compound	symmetry	system	method	result	measured
VTiC2	R-3m, no. 166	-	derived from the RPA on the volume (on r2SCAN's orbitals)	ρ_RPA 5.36 g/cm³	-
Sc4Ru7Ge6	Im-3m	(321) surface	LDA	specific surface energy 2.08 J/m^2	-
Tb3Se4	I-43d, no. 220	-	r²SCAN	ρ 7.99 g/cm³; energy above the convex hull of competing phases 112 meV atom⁻¹; density of states at the Fermi level 0.66 per eV per atom	-
half-Heusler SnNiHf	-	-	HSE06	calculated electronic band gap 0.47 eV	band gap = 0.22 eV (half-Heusler, approximate, undoped)
Y3ZnIn2	P-3m1	-	r²SCAN	magnetization M 0.00 μB/atom	-
La3Ge	P42/n	-	GGA-PBEsol	magnetization M 0.00 μB/atom	-
Al2Se3	Cc, no. 9	-	r²SCAN	enthalpy of formation -1.00 eV/atom	formation enthalpy = -569 kJ/mol (298 K, thermochemical tables)
Sc6SbSe5	C2/m, no. 12	-	the RPA on the bulk modulus (on r2SCAN's orbitals)	bulk modulus K calculated within the RPA 83.3 GPa	-
Zn5V4	I4/mmm, no. 139	(310) surface	r²SCAN	specific surface energy 1.93 J/m^2	-
AgAlSeS	Cc	-	r²SCAN	enthalpy of formation -0.82 eV/atom	-
CoZnGa	Pmmm	j: 0.2, double counting: fixed, bands: pbesol, kelvin: 600	PBEsol+DMFT at 600 K with J = 0.2 eV and a fixed double counting, paramagnetic	DMFT spectral gap in the paramagnetic state 0.0 eV; mass enhancement m*/m from DFT+DMFT 1.29; γ_DMFT per f.u. 3.8 mJ/(mol K²); maximum single-axis long-lived local moment of the paramagnetic phase from DMFT 0.08 μ_B; maximum root-mean-square z component of the instantaneous local moment in DMFT 1.26 μ_B	-
Hf2YN3	P-3m1, no. 164	-	r²SCAN	ρ 10.87 g/cm³; energy above the convex hull of competing phases 16 meV atom⁻¹; cohesive energy 7.14 eV/atom; density of states at the Fermi level 0.25 per eV per atom	-
Cd2Ag4Gd3	I4/mmm, no. 139	-	r²SCAN	bulk elastic modulus 71 GPa	-
W3Mo	Fm-3m	(110) surface	r²SCAN	specific surface energy 3.41 J/m^2	-
CoMgAs2O7	P21/c, no. 14	-	r2SCAN+U	calculated electronic band gap 3.08 eV	-
CuIn3P2S2	P-4m2	-	r2SCAN+rVV10	bulk elastic modulus 73 GPa	-
maldonite (BiAu2)	-	(211) surface	r²SCAN	E_vac − EF 4.44 eV	-
InAsS4	I-4	-	r²SCAN	bulk elastic modulus 19 GPa	-
Cr5GeB2	I4/mcm	plane: (0 0 1), along: 1 0 0	GGA-PBEsol	ideal shear strength 28.0 GPa; γ at τ_max 22 %	-
half-Heusler InLiGe	-	-	r²SCAN	rigidity modulus 42 GPa; E-modulus 98 GPa	-
Pd2BaSb2	P4/nmm, no. 129	(113) surface	r²SCAN	specific surface energy 0.68 J/m^2	-
GaV3C2	P63/mmc, no. 194	-	r²SCAN	enthalpy of formation -0.60 eV/atom	-
Ni7Co4Fe	P-1, no. 2	(1-21) surface	r²SCAN	E_vac − EF 4.97 eV	-
SnPb3Te4	P4/mmm, no. 123	-	r2SCAN+rVV10	ρ 7.73 g/cm³; energy above the convex hull of competing phases 5 meV atom⁻¹; cohesive energy 3.28 eV/atom	-